Calculations on the tetragonal Ti₆CBi₂(101) surface (No. 139) (9.7 Å slab) with HSE06 yield a work function of 3.98 eV. With r2SCAN+SOC, we obtain for the (100) surface of Au2CuSn3 (C2/m) (19.5 Å film) a work function of 4.63 eV. With r²SCAN, we obtain for the (11-20) surface of ZrAuCu (P-6m2) (8.9 Å film) a work function of 4.31 eV. Calculations on the monoclinic Al₃GaW₃Ge₂(001) surface (No. 5) (13.3 Å slab) with r2SCAN+SOC yield a work function of 4.38 eV. Calculations on the trigonal Al₂CrV₃C₂(112̄0) surface (No. 156) (7.2 Å slab) with r²SCAN yield a work function of 3.89 eV. With HSE06, we obtain for the (001) surface of rock-salt InSe (Fm-3m) (11.6 Å film) (remark: doubtful) a work function of 4.25 eV. In experiments on InSe (R3m), the work function is 4.5 eV ((001) face, XPS secondary-electron cutoff). With r²SCAN, we obtain for the monoclinic Ga₂La₅(100) surface (No. 15) (8.0 Å slab) a work function of 2.56 eV. Calculations on the (11-20) surface of Mn4AuC2As (P-6m2) (7.4 Å film) with HSE06 yield a work function of 4.39 eV. Calculations on a sheet of orthorhombic MoTaS₄ (No. 51) (1-layer slab) with HSE06+D3(BJ) yield a work function of 6.17 eV. With HSE06, we obtain for a (110) film of W₃GeSi₅ (≈9-Å-thick layer) a work function of 4.36 eV. Calculations on the hexagonal WCoP₂(112̄0) surface (No. 194) (4.9 Å slab) with r²SCAN yield a work function of 4.94 eV. With LDA, we obtain for the rhombohedral Au₂MgCa(112̄0) surface (No. 166) (4.7 Å slab) a work function of 3.27 eV. With PBEsol, we obtain for the rhombohedral Al₂Cu₂Ag₃(112̄0) surface (No. 160) (7.0 Å slab) a work function of 4.33 eV. Calculations on the (010) surface of Ni2AlP (P21/c) (8.2 Å film) with r²SCAN yield a work function of 4.73 eV. Calculations on the tetragonal CoTi₄(100) surface (No. 87) (10.5 Å slab) with BLYP yield a work function of 3.31 eV. With PBEsol, we obtain for the (010) surface of W2GeSi3 (Immm) (11.9 Å film) a work function of 4.48 eV. With HSE06, we obtain for the (110) surface of ScPt2In (P4/mmm) (21.9 Å film) a work function of 4.32 eV. With N12, we obtain for the monoclinic Sn₅In₄(010) surface (No. 12) (9.6 Å slab) a work function of 3.68 eV. With HSE06, we obtain for the monoclinic Al₆GaAg₂(100) surface (No. 12) (12.7 Å slab) a work function of 4.01 eV. With r2SCAN-L, we obtain for the tetragonal Rh₃BSn(100) surface (No. 140) (11.4 Å slab) a work function of 4.26 eV. With r²SCAN, we obtain for the orthorhombic Cu₆Ag(100) surface (No. 71) (3.9 Å slab) a work function of 4.34 eV. Calculations on the trigonal TlRuTeO₆(112̄0) surface (No. 149) (7.9 Å slab) with r²SCAN yield a work function of 6.07 eV. With r2SCAN+SOC, we obtain for the rhombohedral Mo₃W₅(101̄0) surface (No. 155) (6.1 Å slab) a work function of 4.47 eV. With r²SCAN, we obtain for the tetragonal Ni₃Co(110) surface (No. 123) (6.9 Å slab) a work function of 4.81 eV.